DFT results

HSE06 run on ClMoO5PRb in P4/nmm finished: highest Mo on-site moment magnitude within atom-centered spheres = 0.41 μ_B [measured: ordered moment 0.53 μB (for Mo, 1.5 K, neutron powder diffraction)]
HSE06 run on Ni2O8Pt3 in C2/m finished: highest Ni on-site moment magnitude within atom-centered spheres = 1.68 μ_B
HSE06 run on Ni3PdSe6 in R3 finished: highest Ni on-site moment magnitude within atom-centered spheres = 1.19 μ_B
HSE06 run on BaCrF4 in I4/mcm finished: highest Cr on-site moment magnitude within atom-centered spheres = 3.06 μ_B
HSE06 run on F4MnSn in I41md finished: highest Mn on-site moment magnitude within atom-centered spheres = 4.27 μ_B
HSE06 run on SrMnI4 in C2/m finished: highest Mn on-site moment magnitude within atom-centered spheres = 4.65 μ_B
HSE06 run on C12H32Cl2CuN4O8 in P-1 finished: highest Cu on-site moment magnitude within atom-centered spheres = 0.65 μ_B
HSE06 run on Br8HgMn4 in R-3m finished: highest Mn on-site moment magnitude within atom-centered spheres = 4.57 μ_B
HSE06 run on Br6MnNpTl in P-31c finished: highest Mn on-site moment magnitude within atom-centered spheres = 4.56 μ_B, highest Np on-site moment magnitude within atom-centered spheres = 3.77 μ_B
HSE06 run on Be2CoF6 in C2/c finished: highest Co on-site moment magnitude within atom-centered spheres = 2.63 μ_B
HSE06 run on BrCl2IMn2 in R3m finished: highest Mn on-site moment magnitude within atom-centered spheres = 4.54 μ_B
HSE06 run on CoCuF6Sr in C2 finished: highest Co on-site moment magnitude within atom-centered spheres = 2.63 μ_B, highest Cu on-site moment magnitude within atom-centered spheres = 0.83 μ_B
HSE06 run on Fe4Nb2O9 in Cc finished: highest Fe on-site moment magnitude within atom-centered spheres = 3.43 μ_B [measured: Fe4Nb2O9 (antiferromagnetic, magnetic space group C2/c', P-3c1): ordered moment 3.52 μB (single crystal, for Fe, 5 K, single-crystal neutron diffraction)]
HSE06 run on NiSe3Y4 in Cmmm finished: highest Ni on-site moment magnitude within atom-centered spheres = 0.14 μ_B, highest Y on-site moment magnitude within atom-centered spheres = 0.11 μ_B
HSE06 run on Ba2NiF6 in P-3m1 finished: highest Ni on-site moment magnitude within atom-centered spheres = 1.75 μ_B [measured: Ba2NiF6 (tetragonal, I4/mmm): ordered moment 1.9 μB (for Ni, 4.2 K)]
HSE06 run on Ba4NiTc2O12 in R-3m finished: highest Ni on-site moment magnitude within atom-centered spheres = 1.74 μ_B
HSE06 run on Cu7Mn11O24 in C2/m finished: highest Mn on-site moment magnitude within atom-centered spheres = 3.43 μ_B, highest Cu on-site moment magnitude within atom-centered spheres = 0.74 μ_B, highest O on-site moment magnitude within atom-centered spheres = 0.15 μ_B
HSE06 run on BaCCuF2O3 in P63/m finished: highest Cu on-site moment magnitude within atom-centered spheres = 0.80 μ_B
HSE06 run on Ag2AlSnS4 in I-4 finished: highest Sn on-site moment magnitude within atom-centered spheres = 0.15 μ_B, highest S on-site moment magnitude within atom-centered spheres = 0.12 μ_B
HSE06 run on CaCo(SO4)2 in C2/m finished: highest Co on-site moment magnitude within atom-centered spheres = 2.63 μ_B
HSE06 run on BaCl4Cr in C2/m finished: highest Cr on-site moment magnitude within atom-centered spheres = 3.44 μ_B
HSE06 run on Cs4P3 in Cmcm finished: highest P on-site moment magnitude within atom-centered spheres = 0.13 μ_B
HSE06 run on Cl7MnRb3 in P4/mbm finished: highest Mn on-site moment magnitude within atom-centered spheres = 3.15 μ_B
HSE06 run on CaCo2Si4O12 in C2 finished: highest Co on-site moment magnitude within atom-centered spheres = 3.16 μ_B, highest O on-site moment magnitude within atom-centered spheres = 0.13 μ_B
HSE06 run on BaCu2O3 in Cmmm finished: highest Cu on-site moment magnitude within atom-centered spheres = 0.66 μ_B
HSE06 run on Sr4Fe3IrO12 in P4/m finished: highest Fe on-site moment magnitude within atom-centered spheres = 4.00 μ_B, highest Ir on-site moment magnitude within atom-centered spheres = 1.20 μ_B, highest O on-site moment magnitude within atom-centered spheres = 0.25 μ_B
HSE06 run on Ce3InNa3S8 in R-3m finished: highest Ce on-site moment magnitude within atom-centered spheres = 0.98 μ_B
HSE06 run on CuO3Pd in Cmc21 finished: highest Cu on-site moment magnitude within atom-centered spheres = 0.76 μ_B, highest O on-site moment magnitude within atom-centered spheres = 0.13 μ_B
HSE06 run on CsFeO4 in Pnma finished: highest Fe on-site moment magnitude within atom-centered spheres = 0.81 μ_B, highest O on-site moment magnitude within atom-centered spheres = 0.22 μ_B
HSE06 run on BaCu8Mg2O26V6 in Pm finished: highest Cu on-site moment magnitude within atom-centered spheres = 0.75 μ_B, highest O on-site moment magnitude within atom-centered spheres = 0.17 μ_B
HSE06 run on CsF5U in Imma finished: highest U on-site moment magnitude within atom-centered spheres = 1.63 μ_B
HSE06 run on RbTlAgBr6 in C2 finished: highest Ag on-site moment magnitude within atom-centered spheres = 0.33 μ_B, highest Br on-site moment magnitude within atom-centered spheres = 0.12 μ_B